vdW-DF2 run on C30H15IN9 (P1, No. 1), pressurized to 3 GPa (remark: doubtful: the cell isn't fully relaxed) finished: average volume per atom = 11 Å³/atom [observed: C30H15IN9 (P1) at ambient pressure: volume = 12.48 Å³/atom (293 K, diffraction)]